{"formula": "tetragonal TaIrAl", "sg": "I4mm", "xc": "DFT-r2SCAN", "intrinsic resistivity at 300 K [uOhm cm]": 28.3}
{"formula": "AuNiSb", "sg": "F-43m", "xc": "DFT-r2SCAN", "intrinsic resistivity at 300 K [uOhm cm]": 12.0}
{"formula": "hexagonal Mg3In", "sg": "P6_3/mmc", "case": "in the Ti3In lattice", "xc": "DFT-PBEsol", "intrinsic resistivity at 300 K [uOhm cm]": 5.9}
{"formula": "TaV2CN2", "sg": "Cm", "xc": "DFT-r2SCAN", "intrinsic resistivity at 300 K [uOhm cm]": 46.5}
{"formula": "iridium", "case": "uniaxial [110] strain of -0.8%", "xc": "DFT-r2SCAN", "intrinsic resistivity at 300 K [uOhm cm]": 4.6, "experimental value": "unstrained Ir (fcc, Fm-3m): resistivity = 4.7 μΩ cm"}
{"formula": "hexagonal Sc4C2SSe", "sg": "P-6m2", "xc": "DFT-PBEsol", "remark": "doubtful", "intrinsic resistivity at 300 K [uOhm cm]": 54.9}
{"formula": "tetragonal Sc3Pd2Au", "sg": "P4/mmm", "xc": "DFT-r2SCAN", "remark": "doubtful", "intrinsic resistivity at 300 K [uOhm cm]": 19.7}
{"formula": "tetragonal La3CaMg2", "sg": "P4/mmm", "xc": "DFT-r2SCAN", "remark": "doubtful", "intrinsic resistivity at 300 K [uOhm cm]": 77.0}
{"formula": "Hf2TaV3N6", "sg": "R32", "xc": "DFT-PBEsol", "intrinsic resistivity at 300 K [uOhm cm]": 60.7}
{"formula": "orthorhombic PdNiSi2", "sg": "Pmm2", "xc": "DFT-r2SCAN", "intrinsic resistivity at 300 K [uOhm cm]": 13.7}
{"formula": "tetragonal Ni2ZrGe2", "sg": "I4/mmm", "xc": "DFT-r2SCAN", "intrinsic resistivity at 300 K [uOhm cm]": 18.9}
{"formula": "tetragonal Hf2AgCu", "sg": "P4mm", "xc": "DFT-r2SCAN", "intrinsic resistivity at 300 K [uOhm cm]": 18.5}
{"formula": "Ta2NbCN2", "sg": "Imm2", "xc": "DFT-r2SCAN", "intrinsic resistivity at 300 K [uOhm cm]": 27.8}
{"formula": "tetragonal CaRuCuSi2", "sg": "I-4m2", "xc": "DFT-r2SCAN", "intrinsic resistivity at 300 K [uOhm cm]": 22.6}
{"formula": "hexagonal hafnium diboride", "xc": "DFT-PBEsol", "intrinsic resistivity at 300 K [uOhm cm]": 4.7, "experimental value": "resistivity = 11 μΩ cm"}
{"formula": "trigonal ordered TiTa0.5Nb1.5", "sg": "P3m1", "xc": "DFT-PBEsol", "intrinsic resistivity at 300 K [uOhm cm]": 58.3}
{"formula": "orthorhombic La2Pd2Ge", "sg": "Immm", "xc": "DFT-PBEsol", "intrinsic resistivity at 300 K [uOhm cm]": 43.4}
{"formula": "InGeGaTe3", "sg": "P3m1", "xc": "DFT-PBEsol", "intrinsic resistivity at 300 K [uOhm cm]": 40.8}
{"formula": "cubic ZrNi4In", "sg": "F-43m", "xc": "DFT-PBEsol", "intrinsic resistivity at 300 K [uOhm cm]": 46.2}
{"formula": "K", "sg": "Im-3m", "case": "-1% biaxial strain in the (001) plane", "xc": "DFT-r2SCAN", "intrinsic resistivity at 300 K [uOhm cm]": 3.5, "experimental value": "unstrained K (Im-3m): resistivity = 6.15 μΩ cm (273 K)"}
{"formula": "tetragonal HfTa2Mo", "sg": "P4/mmm", "xc": "DFT-PBEsol", "intrinsic resistivity at 300 K [uOhm cm]": 25.5}
{"formula": "tetragonal NiCu2Zn3", "sg": "P4/mmm", "xc": "DFT-r2SCAN", "intrinsic resistivity at 300 K [uOhm cm]": 5.2}
{"formula": "Ta2AlC MAX phase", "xc": "DFT-r2SCAN", "intrinsic resistivity at 300 K [uOhm cm]": 13.6, "experimental value": "resistivity = 23 μΩ cm (273 K)"}
{"formula": "cubic Li2IrIn", "sg": "F-43m", "xc": "DFT-r2SCAN", "intrinsic resistivity at 300 K [uOhm cm]": 7.8}
{"formula": "tetragonal Cu3Zn", "sg": "I4/mmm", "xc": "DFT-PBEsol", "intrinsic resistivity at 300 K [uOhm cm]": 2.7}
{"formula": "aluminum", "case": "strained +3.38% in shear between [001] and [110]", "xc": "DFT-r2SCAN", "intrinsic resistivity at 300 K [uOhm cm]": 2.1, "experimental value": "unstrained Al (Fm-3m): resistivity = 2.65 μΩ cm (polycrystal, 293 K, handbook value)"}
{"formula": "orthorhombic V2CN", "sg": "Amm2", "xc": "DFT-r2SCAN", "intrinsic resistivity at 300 K [uOhm cm]": 56.3}
{"formula": "MgY3C", "sg": "Pm-3m", "xc": "DFT-r2SCAN", "remark": "doubtful", "intrinsic resistivity at 300 K [uOhm cm]": 226.1}
{"formula": "rhombohedral Ca2Pd3Sn2", "sg": "R3m", "xc": "DFT-PBEsol", "intrinsic resistivity at 300 K [uOhm cm]": 33.3}
{"formula": "hexagonal TiZrSnC", "sg": "P-6m2", "xc": "DFT-PBEsol", "intrinsic resistivity at 300 K [uOhm cm]": 18.0}
{"formula": "hexagonal BaAuSi", "sg": "P-6m2", "xc": "DFT-r2SCAN", "intrinsic resistivity at 300 K [uOhm cm]": 40.4}
{"formula": "orthorhombic Zr2CN", "sg": "Pmmn", "xc": "DFT-r2SCAN", "intrinsic resistivity at 300 K [uOhm cm]": 13.1}